Calculated properties

compound; symmetry; case; theory; remark; result; experiment
MgAg2GeSe4; I-4; uniaxial strain ∥ [100]: -0.8%; r²SCAN+D3(BJ)-ATM; -; "E_strained − E_unstrained 0.127 meV per atom; longitudinal stress in uniaxial tension (+) or compression (−) -0.200 GPa"; -
MgAg2SiSe4; I-42m; -; TM; doubtful; directionally averaged hole effective mass (harmonic mean) 0.823 m0; -
copper(I) nitride (Cu3N); Pm-3m; -; HSE06; -; atomic volume 13.9 Å3/atom; volume 13.87 Å³/atom (diffraction)
In5Zn; Cmmm; -; MACE-MPA-0 (machine-learned potential); doubtful: it relaxed to a cell whose proportions differ from the given one's by over 8%; E_form 0.05 eV atom⁻¹; -
Ta2MoW5; P-4m2; -; r2SCAN; -; bulk resistivity at room temperature 5.2 μΩ-cm; -
AgLiIn2Se4; I-4; -; HSE06; -; calculated min. direct gap 1.782 eV; -
Al6P5As; Pmm2; on the lattice of Ga6P5As; LAK; -; calculated min. direct gap 2.151 eV; -
MgCo3Mn6O16; P3m1; -; HSE06; not the ground state; E_form -1.75 eV atom⁻¹; -
SrPdP; P-6m2; -; RPA@r²SCAN; -; E_form -1.04 eV atom⁻¹; -
Au2BrI; P-421m; uniaxial strain ∥ [110]: +1%; r²SCAN-L; -; calculated band gap E_g 1.80 eV; -
YScSe2; R3m; -; PET-MAD-S 1.6 (machine-learned potential); without LO-TO splitting; highest Γ-point phonon frequency 242 1/cm; -
CaLaCu2As2; P-3m1; -; SevenNet-0 (machine-learned potential); -; atomic volume 20.7 Å3/atom; -
MnFe2Ru; I4/mmm; -; OFR2; -; E_form 0.21 eV atom⁻¹; -
monoclinic CaGe2O5; -; -; r²SCAN+D3(BJ); -; low-frequency dielectric constant 11.3; CaGe2O5 (phase not stated): static permittivity 10.9 (ceramic, at 10 GHz)
Y2AgC; R-3m; -; r²SCAN+SOC; -; atomic volume 21.1 Å3/atom; -
PbGe2Te3; Cm; (001) in-plane biaxial strain of -1%; r2SCAN; -; "E_strained − E_unstrained 0.948 meV per atom; average in-plane stress (σ_xx + σ_yy)/2 (tensile > 0) -0.497 GPa"; -
B2 nickel monoaluminide; -; shear strain of +1.5% between the [110] and [001] directions; LAK; -; "electronic density of states near the Fermi level (within about 0.2 eV) 0.435 states/eV per atom; mean magnitude of the group velocity on the Fermi surface 6.693 10⁵ m/s; E_strained − E_unstrained 1.177 meV per atom; tangential stress 2.074 GPa"; -
Ca2AlSbO6; C2/m; -; SevenNet-0+D3(BJ) (machine-learned potential); -; atomic volume 11.1 Å3/atom; -
Ti2Sn; P63/mmc; at 8 GPa; PET-MAD-S 1.6 (machine-learned potential); without LO-TO splitting; highest Γ-point phonon frequency 298 1/cm; -
CoAuNi; I4mm; -; r2SCAN; -; E_form 0.15 eV atom⁻¹; -
Zr2Pt2PbSn; R3m; -; r²SCAN+rVV10; -; calculated band gap E_g 1.01 eV; -
Sc3ZrCu2; P4/mmm; (001) in-plane biaxial strain of +2.4%; PBEsol; -; "electronic density of states near the Fermi level (within about 0.2 eV) 0.896 states/eV per atom; average in-plane stress (σ_xx + σ_yy)/2 (tensile > 0) 3.238 GPa"; -
HfZr3Pd2; P4mm; -; r2SCAN; -; atomic volume 19.8 Å3/atom; -
ThOsH6; R-3m; at 2 GPa; PBEsol+SOC; -; calculated band gap E_g 1.93 eV; -
PdNb2S4TeSe; Cm; -; LDA; -; electronic density of states near the Fermi level (within about 0.4 eV) 0.198 states/eV per atom; -
Rb2VMnF6; Fm-3m; -; M06; -; largest atomic spin magnetic moment 4.762 μ_B; -
LiHg2AlSe4; I-4; -; AM05; -; directionally averaged hole effective mass (harmonic mean) 0.341 m0; -
B11 TiCu; -; (110) in-plane biaxial strain of -1.5%; EAM (force field); -; atomic volume 14.5 Å3/atom; unstrained TiCu (P4/nmm): volume 14.22 Å³/atom (diffraction)
Nb2VFe3Ir3Ni3; P-1; -; r2SCAN; doubtful; "electronic density of states near the Fermi level (within about 0.4 eV) 0.471 states/eV per atom; spin polarization near the Fermi level -49.41 %; maximum phonon frequency at Γ (simulation cell) 262.7 1/cm; largest atomic spin magnetic moment 2.713 μ_B; alloy formation enthalpy from the Pmmm parent compounds VFeIrNi and NbFeIrNi 6.021 meV per atom"; -
CaZn4O5; I4/mmm; -; HSE06; -; "ρ 5.957 g cm⁻³; mean distance to the closest neighbouring atom 2.073 Å; a-axis length 3.156 Å; unit-cell parameter c 21.36 Å; average nearest-neighbor distance at the 6-coordinate Ca site 2.255 Å"; -
TiGeSi; C2/m; -; OFR2; doubtful: it includes the strain energy of another functional's geometry; E_form -0.27 eV atom⁻¹; -
Ru2CuPtO8; Immm; -1% biaxial strain in the (100) plane; PET-OMat-S (machine-learned potential); without LO-TO splitting; highest Γ-point phonon frequency 721 1/cm; -